Computed values

Q: What does PET-OMat-S+D3(BJ) (machine-learned potential) give for a Se substitutional on As (Se_As) (site 2 of 4) in ordered GaP0.375As0.5Sb0.125 (#6) (1 in 8)?
A: The substitutional energy is -0.09 eV.

Q: What does r²SCAN give for a Mo substitutional on Y (Mo_Y) in M-yttrium orthotantalate (#15) (1 in 8) (remark: doubtful)?
A: The computed maximum gap around the Fermi energy is 2.067 eV.
Experiment gives undoped YTaO4 (C2/c) an optical gap of 5.0 eV (single crystal, absorption edge from Tauc plots of polarized transmittance).

Q: What does HSE06 give for Ni7GaP2 (#139) (remark: doubtful: it includes the strain energy of another functional's geometry)?
A: The formation energy from the elements is -0.47 eV/atom.

Q: What does HSE06 give for Au substituting for Ag (next to 5 Ag and 7 Pt) in Pt7Ag5 (P2/m) (1 in 10)?
A: The substitutional energy is -0.06 eV.

Q: What does PET-OMAD-S (machine-learned potential) give for Sb substituting for Si in Pt3Si (Pnma) (1 in 8)?
A: The substitutional energy is 1.95 eV.

Task: estimate the HSE06 result for a (010) slab of CdTe (cadmium(II) telluride) (#61) (9.2 Å film).
Answer: ⟨d_NN⟩ 2.785 Å, separation of the film's two opposite outermost atomic planes 7.189 Å and shortest interatomic distance 2.770 Å

Task: estimate the PBEsol result for O substituting for C (next to 6 W) in Ti2W3C2N3 (P3m1) (1 in 8).
Answer: density of states within about 0.4 eV of the Fermi energy 0.481 states/eV per atom, total spin moment per cell 0.000 Bohr magnetons and largest local spin magnetic moment μ_spin 0.000 Bohr magnetons

Q: What does r²SCAN give for a Hf substitutional on Mo (Hf_Mo) (site 2 of 2) in beta′-molybdic anhydride (#14) (1 in 8)?
A: The total spin moment per cell is 2 Bohr magnetons and the largest local spin magnetic moment μ_spin is 0.744 Bohr magnetons.

Q: What does PET-OMAD-S (machine-learned potential) give for Au substituting for Cu (next to 6 Ag and 6 Cu) in Ag2Cu7 (R-3) (1 in 28)?
A: The substitutional energy is 0.00 eV.

Task: estimate the r2SCAN+rVV10 result for Pd substituting for Al in AlB2 (P6/mmm) (1 in 24) (remark: doubtful).
Answer: substitutional energy 0.58 eV

Task: estimate the TM result for a S substitutional on P (S_P) (next to 4 Nb, 4 P and 1 Ta) in ordered Ta0.5Nb0.5SiP (#99) (1 in 16) (remark: doubtful: it includes the strain energy of another functional's geometry).
Answer: substitutional energy -0.08 eV

Task: estimate the PET-OMAD-S (machine-learned potential) result for a neutral missing Ga atom (v_Ga) (next to 8 Ga, 2 Hf and 2 Zr) in ordered Hf0.5Zr0.5Ga3 (#123) (32-atom cell, from the pure elements).
Answer: formation energy E_f 0.39 eV